We ran r2SCAN on YTi2Rh3 [P4/mmm] and found that its bulk resistivity at room temperature is 49.0 μΩ·cm.
When O₄ScTa [I4₁md, tetragonal] (using the IrTaO₄ cell parameters) is calculated with PBEsol, the computed energy gap is 3.31 eV.
We ran PBEsol on AuF₆Fe [R3̄, rhombohedral] ((101̄0) in-plane biaxial strain of +0.8%) and found that its cell volume per atom is 14.9 Å³ per atom.
We ran PBEsol on AlGaSb₅Y₃ [R3m, rhombohedral] (remark: without LO-TO splitting) and found that its maximum zone-center phonon frequency (no LO-TO splitting) is 298 cm⁻¹.
We ran MACE-MPA-0 (machine-learned potential) on NScSnTi [P6₃mc, hexagonal] and found that its elastic tensor component C44 is 73.16 GPa, its VRH Poisson's ratio is 0.224, its polycrystalline P-wave velocity is 5.851 km/s, its isotropic aggregate VS is 3.491 km/s and its Debye temperature ΘD from the average sound velocity is 459.8 K.
When LuO₂ScY₆ [Fm3̄m, cubic] is calculated with HSE06 (remark: without LO-TO splitting), the maximum zone-center phonon frequency (no LO-TO splitting) is 275 cm⁻¹.
We ran r2SCAN on Y6Zn3AlGa2 [Immm] (+2.4% uniaxial strain along [001]) (remark: without LO-TO splitting) and found that its maximum zone-center phonon frequency (no LO-TO splitting) is 261 cm⁻¹.
We ran r2SCAN on O₄PdSr₂ [Cmmm, orthorhombic] and found that its formation energy per atom is -1.98 eV atom⁻¹.
We ran HISS on Lu₂NiZn [Amm2, orthorhombic] (remark: without LO-TO splitting) and found that its maximum zone-center phonon frequency (no LO-TO splitting) is 183 cm⁻¹.
When Na4Au2PSb [Amm2] is calculated with PBEsol, the Debye temperature ΘD from the average sound velocity is 194.6 K.
We ran rVV10 on Cd₃S₄Sb₂Te₂ [R3̄m, rhombohedral] and found that its elastic tensor component C13 is 28.93 GPa, its elastic tensor component C33 is 59.22 GPa, its elastic tensor component C44 is 18.17 GPa and its VRH Poisson's ratio is 0.295.
When Cd₃HfMg₃O₈ [C2/m, monoclinic] is calculated with PBEsol (remark: doubtful), the mean electronic dielectric constant ε∞ is 4.438 and the n_avg (long-wavelength limit, mean over directions) is 2.107.
We ran MACE-MPA-0 (machine-learned potential) on LiSSeY [R3m, rhombohedral] and found that its cell volume per atom is 21.9 Å³ per atom.
We ran PET-OMat-S (machine-learned potential) on B₅N₂P₂Sb [R3m, rhombohedral] and found that its elastic tensor component C44 is 89.12 GPa and its VRH Poisson's ratio is 0.372.
We ran PET-OMAD-S+D3(BJ) (machine-learned potential) on Al2PSb [R3m] (-1.5% biaxial strain in the (10-10) plane) and found that its energy difference ΔE with respect to the unstrained lattice is 3.954 meV/atom and its mean in-plane stress σ∥ (positive = tensile) is -1.806 GPa.
When CdMgN₂Rh₂ [P4/mmm, tetragonal] is calculated with PET-OMAD-S (machine-learned potential), the Hill shear modulus is 42.62 GPa, the Young's modulus (Voigt–Reuss–Hill average) is 116.8 GPa, the elastic tensor component C11 is 191.8 GPa, the elastic tensor component C12 is 64.26 GPa, the elastic tensor component C13 is 109.0 GPa and the elastic tensor component C33 is 600.4 GPa.
We ran HISS on B₂F₁₀Li₃Na [C2/m, monoclinic] ((001) in-plane biaxial strain of +0.5%) and found that its cell volume per atom is 11.0 Å³ per atom.
When BeCdO₄Zn₂ [I4̄2m, tetragonal] is calculated with HSE06 (remark: without LO-TO splitting), the maximum zone-center phonon frequency (no LO-TO splitting) is 664 cm⁻¹.
When SSe₂TeZn₄ [Pmm2, orthorhombic] is calculated with HSE06, the cell volume per atom is 23.6 Å³ per atom.
When rock-salt GaN [Fm-3m] (-2% biaxial strain in the (111) plane) is calculated with LDA (remark: doubtful: the pseudopotential, basis or grid may have caused an error; without LO-TO splitting), the maximum zone-center phonon frequency (no LO-TO splitting) is 360 cm⁻¹. In experiments on unstrained GaN (F-43m), the highest zone-centre phonon is 552 cm⁻¹.
When MgPb2SSe2 [Cmc21] is calculated with PBEsol, the cell volume per atom is 26.4 Å³ per atom.
We ran r2SCAN on BLaN₂ [R3̄m, rhombohedral] (remark: doubtful) and found that its direction-averaged hole mass mh (harmonic mean) is 0.822 mₑ.
We ran HSE06 on PtZn₃ [P4/mmm, tetragonal] and found that its min. optical phonon freq. at Γ (imag. as negative) is 85.04 cm⁻¹.
We ran r2SCAN on CaPt₃Y₂ [P4/mmm, tetragonal] and found that its unit-cell parameter a is 3.493 Å, its lattice constant c is 10.42 Å, its density ρ is 10.49 g cm⁻³, its average nearest-neighbour interatomic distance is 2.976 Å and its average distance between Pt and its 13 nearest neighbours is 3.185 Å.